With RPA@r2SCAN, we obtain for Sc2PtCu2 (I4/mmm) a formation energy of -0.7 eV/atom.
With r2SCAN0, we obtain for KMnBiCl₆ (P312) a net magnetic moment of 0.6 μB/atom.
With r2SCAN-L, we obtain for AlSiO₃ (P-31m) (+1.5% biaxial strain in the (0001) plane, other dimensions held) a calculated band gap of 5.5 eV.
Calculations on D022 niobium trialuminide (+1% biaxial strain in the (110) plane) with PET-OMAD-S (machine-learned potential) yield a volume of 16 Å³/atom.
With evGW0@r2SCAN, we obtain for ordered PbHf₀.₅Zr₀.₅O₃ (P4/mmm) (on the lattice of Pb2HfTiO6) a calculated band gap of 2.6 eV.
With r2SCAN, we obtain for Sn₃Bi₂Se₃Te₃ (C2/m) (+3% biaxial strain in the (010) plane, other dimensions held) a mean distance to the nearest neighbour of 2.999 Å, a shortest distance from Sn to its first shell of neighbours of 2.883 Å and a longest distance from Sn to its first shell of neighbours of 3.296 Å.
Calculations on cubic potassium hexachlorostannate(IV) (Fm-3m) with r2SCAN yield a volume of 28 Å³/atom. Experiment gives K2SnCl6 (Fm-3m) a volume of 27.64 Å³/atom (diffraction).
With HSE06, we obtain for ordered NaBa₀.₅Sr₀.₅BO₃ (Cm) (+2% biaxial strain in the (100) plane, other dimensions held) a calculated smallest direct gap of 5.256 eV, an energy relative to the unstrained cell of 4.905 meV/atom and a mean in-plane stress, positive in tension of 3.078 GPa.
With PBEsol, we obtain for ordered Mg₆AgAl₀.₅Ga₀.₅ (Cmmm) (+0.5% biaxial strain in the (001) plane) a density of states within about 0.4 eV of the Fermi level of 0.383 states/eV per atom, an energy relative to the unstrained cell of 0.119 meV/atom and a mean in-plane stress, positive in tension of 0.179 GPa.
With WC, we obtain for PuPt₂ (Fd-3m) a net magnetic moment of 1.7 μB/atom.
Calculations on Sc₃RhCo₂ (I4/mmm) (at 4.5 GPa) with PBEsol yield a calculated band gap of 0.0 eV.
With rVV10, we obtain for TiNb₃S₄Se₄ (P3m1) a bulk modulus of 45 GPa.
With PBEsol, we obtain for HfVO4 (I41md) a formation energy of -3.0 eV/atom.
With rMS-RPBEl, we obtain for TaNbNiAl (F-43m) (on the lattice of TaMoNiAl) a density of states within about 0.2 eV of the Fermi level of 1.310 states/eV per atom, a mean Fermi velocity of 2.347 10⁵ m/s and a largest spin moment on one atom of 0.002 μB.
With HSE06+BSE, we obtain for Li₂TlAsS₄ (I-42m) a binding energy of the lowest direct exciton of 0.350 eV.
Calculations on TiCu₃Al₂ (P6₃/mmc) with GAM yield a volume of 14 Å³/atom.
Calculations on Sn₃Br₂I₄ (P-3m1) with GLLB-SC yield a hole mass (harmonic mean over directions) of 3.216 m_e.
With SevenNet-l3i5 (machine-learned potential), we obtain for MnCo7 (Fm-3m) (at 6 GPa) a volume of 10 Å³/atom.
Calculations on CuBSSe (Cc) (at 4 GPa) with HSE06 yield a lattice constant a of 7.244 Å, a lattice constant b of 7.241 Å, a lattice constant c of 5.749 Å, a density of 5.148 g/cm³, a mean distance to the nearest neighbour of 2.036 Å and a shortest distance from Se to its first shell of neighbours of 2.054 Å.
Calculations on ScGe2SbTe5 (P3m1) (+2% biaxial strain in the (0001) plane) with rev-vdW-DF2 yield a volume of 30 Å³/atom.
Calculations on Ca2H3Br (P-3m1) with HSE06 yield a calculated smallest direct gap of 2.855 eV.
With r2SCAN, we obtain for LiBaSbICl₅ (P1) a mean electron effective mass of 0.77 m_e.
With HSE06, we obtain for alpha-TiAu (+2% biaxial strain in the (001) plane, other dimensions held) a density of states within about 0.2 eV of the Fermi level of 0.414 states/eV per atom and a mean Fermi velocity of 5.567 10⁵ m/s.
Calculations on C₄H₁₂F₄O₂S₂Sn₂ (P-1) (at 3 GPa) with HISS+SOC yield a calculated smallest direct gap of 5.746 eV.
With TASK, we obtain for InS (Pnnm) a mean electron effective mass of 0.56 m_e. In experiments on it, the electron mass is 0.4 m_e (orthorhombic).
Calculations on Rh₇Li (Fm-3m) with PET-OMat-S (machine-learned potential) (remark: without LO-TO splitting) yield a highest zone-center phonon frequency of 397 cm-1.
With PET-OMat-S (machine-learned potential), we obtain for IrCo (I4₁/amd) a shear modulus (Hill average) of 147.7 GPa, a Young's modulus (Hill average) of 348.7 GPa, an elastic constant C11 of 315.6 GPa, an elastic constant C12 of 128.6 GPa, an elastic constant C13 of 105.8 GPa and an elastic constant C33 of 327.2 GPa.
Calculations on ZrNbGa (I4/mmm) with mBEEF yield a density of states within about 0.2 eV of the Fermi level of 0.822 states/eV per atom.
With SevenNet-l3i5 (machine-learned potential), we obtain for ordered Ga₀.₂In₀.₆Al₀.₂N (Imm2) a lowest optical phonon at the zone centre (negative if imaginary) of 81.59 cm⁻¹.
With PET-OMat-S (machine-learned potential), we obtain for In5GaAl2Sb8 (Cm) (+3% biaxial strain in the (001) plane) a volume of 28 Å³/atom.
With r2SCAN-L, we obtain for ScAu₄Sn (F-43m) a formation energy of -0.2 eV/atom.
Calculations on Pd₂B (Pnnm) (-2.4% uniaxial strain along [010], other dimensions held) with PET-OMat-S (machine-learned potential) yield an energy relative to the unstrained cell of 5.344 meV/atom and a uniaxial stress, positive in tension of -5.597 GPa.